Simulation summary

| formula | symmetry | system | method | remark | result | lab value |
|---|---|---|---|---|---|---|
| ZnAu2(CN)8·8H2O | P-1, No. 2 | - | r2SCAN+rVV10 | - | mean atomic volume 11.8 Å^3/atom | volume = 12.58 Å³/atom (293 K, diffraction) |
| C14H12CdN8S2 | C2/c, No. 15 | - | r2SCAN+rVV10 | - | mean Bader charge on cadmium atoms 1.28 e; mean Bader charge on carbon atoms 0.42 e; mean Bader charge on nitrogen atoms -1.08 e; mean Bader charge on hydrogen atoms 0.10 e; mean Bader charge on sulfur atoms 0.15 e | - |
| Cr2CoRh | I4/mmm | - | DFT (r2SCAN) | - | Cr 3d PDOS at E_F (states/eV/Cr atom) 0.75; Co 3d PDOS at E_F (states/eV/Co atom) 0.66; Rh 4d PDOS at E_F (states/eV/Rh atom) 0.58 | - |
| BaPb3 | R-3m, No. 166 | - | DFT (r2SCAN) | - | 400–700 nm absorption cross section per volume of a sphere in water in the small-particle limit 16 μm²/μm³; 700–1350 nm absorption cross section per volume of a sphere in water in the small-particle limit 3.8 μm²/μm³ | - |
| C10H8N2O4S | P-1, No. 2 | - | r2SCAN+rVV10 | - | 11 component of the elastic stiffness tensor in Voigt notation 19.5 GPa; 12 component of the elastic stiffness tensor in Voigt notation 11.4 GPa; 13 component of the elastic stiffness tensor in Voigt notation 12.5 GPa; 22 component of the elastic stiffness tensor in Voigt notation 25.9 GPa; 23 component of the elastic stiffness tensor in Voigt notation 20.4 GPa; 33 component of the elastic stiffness tensor in Voigt notation 49.1 GPa | - |
| La2(HPO3)3 | Pnma | - | DFT (r2SCAN) | - | formation energy from the elements -2.48 eV per atom | - |
| TiRh2Pd | P4/mmm | - | DFT (r2SCAN) | - | electric field gradient (EFG) V_zz at titanium nuclei -0.55 ×10²¹ V/m²; Ti quadrupolar asymmetry parameter η_Q 0.00; modulus of the titanium nuclear quadrupole coupling e²Qq/h 3.29 MHz; highest ν_NQR(Ti) 0.705 MHz; electric field gradient (EFG) V_zz at rhodium nuclei -3.69 ×10²¹ V/m²; Rh quadrupolar asymmetry parameter η_Q 0.31 | - |
| K2NiIO6 | C2/m, No. 12 | - | DFT (r2SCAN) | - | formation energy from the elements -1.04 eV per atom | - |
| MoZn2Al | P4/mmm, No. 123 | - | DFT (r2SCAN) | - | mean Bader charge on molybdenum atoms -0.67 e; mean Bader charge on zinc atoms -0.27 e; mean Bader charge on aluminum atoms 1.22 e | - |
| C16H12N2O5 | P-1, No. 2 | - | r2SCAN+rVV10 | - | energy offset between the first and second valence bands 0.39 eV | - |
| Hf2Co2In | Immm, No. 71 | - | DFT (r2SCAN) | - | μ_0M_s 0.21 T; spin polarization at E_F 41 % | - |
| RbBiCu2F8 | I422, No. 97 | - | r2SCAN+U | - | electric field gradient (EFG) V_zz at rubidium nuclei 5.73 ×10²¹ V/m²; Rb quadrupolar asymmetry parameter η_Q 0.00; modulus of the rubidium nuclear quadrupole coupling e²Qq/h 18.5 MHz; highest ν_NQR(Rb) 9.24 MHz; electric field gradient (EFG) V_zz at bismuth nuclei 2.69 ×10²¹ V/m²; Bi quadrupolar asymmetry parameter η_Q 0.00 | - |
| SrAu4Ge2 | C2/m, No. 12 | - | DFT (r2SCAN) | - | calculated band gap in the presence of spin-orbit coupling 0.00 eV | - |
| Hf6RhIn2 | P-62m, No. 189 | - | DFT (r2SCAN) | - | ħω_p (intraband, unscreened) 3.49 eV; lowest principal unscreened plasma frequency 1.97 eV; energy of the lowest plasmon mode 14.89 eV; absorptance averaged over the solar spectrum in the opaque limit 46 %; VLT (10 nm film) 26 %; hyperbolic spectral bandwidth Δ(ħω) 0.00 eV | - |
| Sr2ZnP2 | Cmc2_1, No. 36 | - | GW (G0W0 from r2SCAN) | - | calculated E_g 1.72 eV | - |
| ZrFe2Si2 | I4/mmm, No. 139 | - | DFT (r2SCAN) | - | average Bader volume per Zr atom 13.9 Å^3; average Bader volume per Fe atom 12.3 Å^3; average Bader volume per Si atom 16.4 Å^3 | - |
| ordered USe0.5S0.5 | R-3m, No. 166 | - | DFT (r2SCAN) | - | shortest U–S distance 2.80 angstrom; shortest U–Se distance 2.95 angstrom | - |
| Ba3(CN2)2 | Immm, No. 71 | - | DFT (r2SCAN) | metallic, and in good metals electrons carry most of the heat | K/μ 1.62; longitudinal wave speed c_L 4.04 km/s; shear-wave speed c_s 2.35 km/s; average elastic wave velocity v_m 2.61 km/s; θ_D 291 K; κ_min 0.68 W/(m·K) | - |
| YZrCu2 | P4/mmm, No. 123 | - | DFT (r2SCAN) | - | Y 4d electron count per atom (filled states) 2.3; mean energy of the filled yttrium 4d states measured from the Fermi level -2.02 eV; Zr 4d electron count per atom (filled states) 3.3; mean energy of the filled zirconium 4d states measured from the Fermi level -2.14 eV; Cu 3d electron count per atom (filled states) 9.6; mean energy of the filled copper 3d states measured from the Fermi level -3.38 eV | - |
| ordered W0.25Mo0.75Te0.5Se1.5 | P-6m2, No. 187 | - | r2SCAN+rVV10 | - | CBM effective mass 0.77 m0 | - |
| NASICON-type CsHf2(PO4)3 | - | - | DFT (r2SCAN) | - | G-modulus 57.8 GPa; Young's modulus 149 GPa; Poisson ratio (ν) 0.29; density 4.86 g/cm³; inverse volume compressibility 114 GPa; universal anisotropy index A^U 1.1 | density = 4.93 g/cm³ (single crystal, X-ray density, X-ray diffraction) |
| C17H13BrN4O2S | P-1, No. 2 | - | r2SCAN+rVV10 | - | hole mass along the a-axis 3.6 m0; hole effective mass m_h* at 3° from [010] 30 m0 | - |
| NdNi2P2 | I4/mmm, No. 139 | - | DFT (r2SCAN) | - | shortest Ni–P distance 2.28 angstrom; shortest Nd–P distance 3.05 angstrom | - |
| Au2SnS3 | Cmc2_1, No. 36 | 119Sn Mössbauer spectrum | r2SCAN+rVV10 | - | Sn isomer shift δ (vs. CaSnO3 or SnO2) 1.47 mm/s; electric quadrupole splitting at the tin nucleus -0.48 mm/s; electric field gradient (EFG) V_zz at tin nuclei 5.75 ×10²¹ V/m²; Sn quadrupolar asymmetry parameter η_Q 0.24 | - |